First-principles data

We ran DFT (PBEsol) on Ni3In2Sb2 (space group C2/m) (-1.5% biaxial strain in the (001) plane) and found that its computed bandgap is 0.0 eV.
We ran SevenNet-0+D3(BJ) (machine-learned potential) on Zn4Si3GeN8 (space group P1, no. 1) and found that its mean atomic volume is 11 Å³ per atom.
We ran DFT (PBE) on Sn8AuNi (space group C222, no. 21) (+2% biaxial strain in the (001) plane) and found that its mean atomic volume is 26 Å³ per atom.
We ran DFT (PBEsol) on an atomically thin sheet of BiSbTe3 and found that its ionisation energy is 5.1 eV.
When GeSnO4 (space group P2_1/c, no. 14) is calculated with revPBE (remark: doubtful: it includes the strain energy of another functional's geometry), the heat of formation is -1.4 eV atom⁻¹.
We ran SevenNet-0 (machine-learned potential) on LaSr3Si8 (space group R32, no. 155) and found that its lowest optical-branch frequency at the BZ center (negative for an imaginary mode) is 25.23 cm⁻¹.
When Li3SbNi2O6 (space group C2/c) is calculated with DFT (PBE), the maximum local spin moment is 1.534 μB and the total energy with respect to the C2/m configuration with 67% unlike-atom pairs is 85.56 meV/atom. As measured, Li3SbNi2O6 (C2/m) has an ordered moment of 1.62 μB (for Ni, at a low temperature, by neutron diffraction, on a powder).
When Cd3PbSe4 (space group Cm, no. 8) (+1.2% biaxial strain in the (100) plane) is calculated with DFT-LDA, the unit-cell parameter a is 15.04 angstrom, the b-axis length is 4.389 angstrom, the length of lattice vector c is 7.063 angstrom, the density ρ is 6.425 g cm⁻³, the average nearest-neighbor distance ⟨dNN⟩ is 2.642 angstrom and the d_min(Cd–first shell) is 2.577 angstrom.
When Sn2PbBaO6 (space group P4/mmm, no. 123) is calculated with DFT (PBE), the electron effective mass m* is 0.21 mₑ.
When SnPbBa2H8 (space group P4mm, no. 99) is calculated with PBE+D3(BJ), the mean atomic volume is 15 Å³ per atom.
When Fe3Mo3ZrSi6 (space group Cmm2, no. 35) (at 20 GPa) is calculated with r2SCAN meta-GGA (remark: not the ground state), the net spin moment is 0.5 μ_B/atom.
We ran DFT (PBEsol) on Zn3MgO4 (space group P3m1, no. 156) (-1.5% biaxial strain in the (10-10) plane) and found that its mean atomic volume is 12 Å³ per atom.
When SnHfPb3O7 (space group I4mm, no. 107) is calculated with rSCAN (remark: doubtful: it includes the strain energy of another functional's geometry), the heat of formation is -2.1 eV atom⁻¹.
We ran PET-OMAD-S (machine-learned potential) on TiZrPbSnO6 (space group Imm2, no. 44) (+2.4% biaxial strain in the (001) plane) and found that its mean atomic volume is 14 Å³ per atom.
We ran DFT-LDA on ScY2LaO6 (space group R3, no. 146) (-2% uniaxial strain along [11-20]) and found that its mean atomic volume is 13 Å³ per atom.
When Sc2O3 (space group R-3c, no. 167) (on the lattice of In2O3) is calculated with DFT (PBEsol), the low-frequency dielectric constant is 35. Experimentally, unstrained Sc2O3 (Ia-3) has a static permittivity of 14.
When CO2 (space group P4_2/mnm, no. 136) (at 4.5 GPa) is calculated with HSE03, the computed bandgap is 1.7 eV.
When GeSiO3 (space group Pm-3m, no. 221) is calculated with r2SCAN meta-GGA, the GH is 143.2 GPa, the isotropic Young's modulus in the Voigt–Reuss–Hill (VRH) scheme is 359.6 GPa, the stiffness matrix element C11 is 356.2 GPa, the stiffness matrix element C12 is 190.2 GPa and the stiffness matrix element C44 is 206.2 GPa.
We ran PET-OMAD-S (machine-learned potential) on Mo5W3N8 (space group P-3m1, no. 164) and found that its GH is 206.0 GPa, its isotropic Young's modulus in the Voigt–Reuss–Hill (VRH) scheme is 517.9 GPa, its ν_VRH is 0.257, its speed of sound (longitudinal, polycrystalline) is 7.234 km s⁻¹, its S-wave velocity of the polycrystalline material is 4.136 km s⁻¹ and its elastic Debye temperature θD is 638.2 K.
When wurtzite BP is calculated with PET-MAD-S 1.6 (machine-learned potential), the stiffness matrix element C44 is 133.6 GPa, the ν_VRH is 0.142, the hardness (Vickers, empirical estimate) is 23.90 GPa, the speed of sound (longitudinal, polycrystalline) is 11.32 km s⁻¹, the S-wave velocity of the polycrystalline material is 7.311 km s⁻¹ and the elastic Debye temperature θD is 1052 K. In experiments on BP (F-43m), the Poisson's ratio is 0.19 and the Debye temperature is 985 K. In experiments on BP (sphalerite, F-43m), the microindentation hardness is 37 GPa (low-temperature form).
We ran HSE06 hybrid DFT on Hf3SnO8 (space group P-4m2) and found that its computed bandgap is 4.1 eV.
We ran DFT (PBEsol) on NbTa2K3S9 (space group P4/mmm, no. 123) and found that its density ρ is 4.279 g cm⁻³, its average nearest-neighbor distance ⟨dNN⟩ is 2.601 angstrom, its unit-cell parameter a is 4.810 angstrom, its length of lattice vector c is 14.44 angstrom and its mean bond length between the S site and its 2 nearest neighbours is 2.405 angstrom.
When rhombohedral graphite (C) (space group R-3m, no. 166) (started as C2/m) is calculated with DFT-LDA, the stiffness matrix element C44 is 6.16 GPa, the E − E(R-3m, form 1) is 0.000 meV/atom and the ν_VRH is 0.212. When C (diamond, Fd-3m) is measured, the Poisson's ratio is 0.07 (indenter).
When TiWHf2O8 (space group Pm, no. 6) is calculated with PW91, the average DOS within approximately ±0.4 eV of the Fermi level is 0.348 states/eV per atom, the spin polarisation near the Fermi level is 32.15 % and the maximum local spin moment is 0.341 μB.